Calculated properties

1. ordered InTe₀.₅S₀.₅ in R-3m: r²SCAN DOS within ~0.2 eV of E_F 0.483 states/eV per atom, ⟨v_F⟩ 6.973 10⁵ m/s
2. Mo in Im-3m: PBE mean atomic volume 15.9 Å³/atom; vs measured: volume = 15.59 Å³/atom (diffraction)
3. Au₂CuSn₃ in P-3m1, +0.75% uniaxial deformation along [0001]: PBEsol average transverse strain -0.229 %
4. Ta₃W₄Ag in Pm, +1% uniaxial deformation along [010]: r²SCAN DOS within ~0.2 eV of E_F 0.670 states/eV per atom
5. MgPtO₂ in R-3m: LDA+U DOS within ~0.2 eV of E_F 1.228 states/eV per atom, ⟨v_F⟩ 1.701 10⁵ m/s
6. ZnAl₂SiO₆ in P4/mmm: PBEsol mean atomic volume 9.6 Å³/atom
7. Zr₂SnPtS₈ in C2/c: PET-OMat-S (machine-learned potential) E_form -0.90 eV/atom
8. ordered HgSe₀.₅Te₀.₅ in R3m, under an applied pressure of 1.5 GPa: Stillinger-Weber (force field) (remark: without LO-TO splitting) highest phonon wavenumber at q = 0 (without LO–TO splitting) 213 cm⁻¹
9. Cd2ZnS2Se in I-4m2, -0.5% biaxial strain in the (001) plane: PBE0@PBE computed VBM–CBM gap 2.71 eV
10. HfGeTi₂O₈ in Pmm2: PBE computed VBM–CBM gap 2.22 eV
11. La₅Fe₄Ni₂Zn₁₁ in Cmmm: PBE net magnetization 0.29 μB per atom
12. Mg₁₄SnSb in Amm2, (001) plane strained biaxially by -2.4%, remaining dimensions unchanged: LDA DOS within ~0.4 eV of E_F 0.410 states/eV per atom
13. elpasolite Cs2NaLaCl6 in Fm-3m: PET-OMat-S (machine-learned potential) mean atomic volume 34.8 Å³/atom
14. Ta₂TiC₃ in P-3m1: PBE E_form -0.76 eV/atom
15. ordered Hg₀.₈Zn₀.₂Se₀.₂Te₀.₈ in I-4: Stillinger-Weber (force field) lowest optical-branch frequency at the BZ center (negative for an imaginary mode) 53.00 cm⁻¹
16. Ag₃AsO₃ in R3c: SevenNet-0 (machine-learned potential) (remark: without LO-TO splitting) highest phonon wavenumber at q = 0 (without LO–TO splitting) 624 cm⁻¹
17. KLiCoO₂ in C2/m: r²SCAN net magnetization 0.00 μB per atom
18. Pb₂SnSeTe₂ in Cm, -1.5% (100) biaxial strain: r²SCAN strain energy 2.319 meV/atom, average in-plane normal stress (+ tensile, − compressive) -0.770 GPa
19. Sc₃RuC₄ in Immm: MACE-MPA-0 (machine-learned potential) mean atomic volume 11.5 Å³/atom; vs measured: volume = 11.51 Å³/atom (293 K, diffraction)
20. ordered PbSe₀.₇₅S₀.₂₅ in Pm-3m: BLYP (remark: doubtful: it includes the strain energy of another functional's geometry) E_form -0.59 eV/atom
21. ZrCoH₃ in Cmcm, magnetic ordering: ferromagnetic: PBEsol (remark: doubtful: the k-mesh, or the interpolation on it, may be too coarse) a 3.519 Å, lattice constant b 10.26 Å, c 4.231 Å, ρ_calc 6.662 g cm⁻³; vs measured: ZrCoH3 (Cmcm): a = 3.527, b = 10.463, c = 4.343 Å (powder, 298 K, diffraction, on the paper's own axes), density = 6.5 g/cm³
22. CuSnO₂ in P4mm, -3% uniaxial deformation along [100], cell otherwise fixed: PBE+D3(BJ) (remark: doubtful) strain energy 7.974 meV/atom
23. ordered GaTe₀.₂₅Se₀.₅S₀.₂₅ in P3m1, in the Al₄TeSe₂S lattice: PBE0@PBE computed E_g (direct) 1.648 eV
24. Hg4ZnSe5 in R3m, -2% uniaxial strain along [0001]: PBEsol computed VBM–CBM gap 0.00 eV